- beta-palladium hydride: B3LYP elastic stiffness constant C33 163 GPa, elastic stiffness constant C44 63.2 GPa, elastic stiffness constant C66 63.2 GPa
- FeAl2O4 in Fd-3m: PBE0 atomic volume 9.6 A^3/atom; vs experiment: volume 9.69 Å³/atom (diffraction)
- inyoite (CaB3O3(OH)5·4H2O): PBE+D3 shear modulus of a randomly oriented polycrystal 18.6 GPa, isotropic Young's modulus 47.0 GPa, isotropic Poisson's ratio 0.264, elastic stiffness constant C11 65.9 GPa, elastic stiffness constant C12 19.0 GPa, elastic stiffness constant C13 20.3 GPa
- Ba2YGaTe5 in Cmc21: DFT-HSE06 lattice parameter a 4.463 Å, lattice constant b 20.365 Å, lattice constant c 14.291 Å; vs experiment: a = 4.441, b = 20.035, c = 14.053 Å (153 K, diffraction, on the paper's own axes)